When TaYO₄ (space group No. 115) (under 12 GPa) is calculated with PBE0@PBE, the calculated energy band gap is 5.0 eV. In experiments on TaYO4 (phase not stated) at ambient pressure, the optical gap is 5.1 eV (absorbance spectrum).

We ran PBE on NiIrGeSi (space group No. 99) and found that its calculated energy band gap is 0.0 eV.

When Rb₂TeCl₃I₃ (space group No. 160) is calculated with PBE, the calculated energy band gap is 1.9 eV.

When Ru₃ZrHfN₅ (space group No. 44) is calculated with PBE, the calculated energy band gap is 0.0 eV.

We ran r2SCAN on Cd₂SSe (space group No. 156) and found that its calculated energy band gap is 1.2 eV.

We ran HSE06@PBE on CuAu-type GaInP₂ (-0.75% uniaxial deformation along [110]) and found that its calculated energy band gap is 1.7 eV. In the lab, unstrained Ga0.5In0.5P (alloy, F-43m) shows a band gap of 1.9 eV (298 K, direct, random alloy (disordered Ga/In)).

We ran HSE06@PBE on γ-LiBO₂ (under uniaxial strain of -1.5% in the [001] direction, other dimensions fixed) and found that its calculated energy band gap is 9.3 eV. Experiment gives unstrained LiBO2 (P21/c) an optical gap of 7.56 eV (vacuum-UV transmission cutoff).

We ran PBE on ilmenite-type MgGeO₃ (space group No. 148) (under 2.5 GPa) and found that its calculated energy band gap is 4.2 eV. Experiment gives MgGeO3 (Pbca) at ambient pressure an optical gap of 5.68 eV (polycrystal, 295 K, diffuse reflectance).

We ran PBE0@PBE on Al₂PAs (space group No. 160) (under 3 GPa) and found that its calculated energy band gap is 2.6 eV.

When CaTeO₄ (space group No. 180) is calculated with HSE06@PBE, the calculated energy band gap is 4.2 eV.

When Al₈As₇Sb (space group No. 6) ((001) biaxial strain, ε = +2%) is calculated with LDA, the calculated energy band gap is 1.1 eV.

We ran B3LYP on GaInPSb (space group No. 160) (under biaxial strain of -1.5% in the (0001) plane, other dimensions fixed) and found that its calculated energy band gap is 0.0 eV.

We ran PBE+D3(BJ) on Ba2CuSe3 (space group P-6) and found that its calculated energy band gap is 0.0 eV.

When BiAgO₂ (space group No. 99) is calculated with optB88-vdW (remark: doubtful: the gap is so narrow that the bands may be crossed or inverted), the calculated energy band gap is 0.1 eV.

We ran HSE06 on SbFeO₃ (space group No. 160) and found that its calculated energy band gap is 3.3 eV.

When SrSiAs (space group No. 146) is calculated with PBEsol, the calculated energy band gap is 0.0 eV.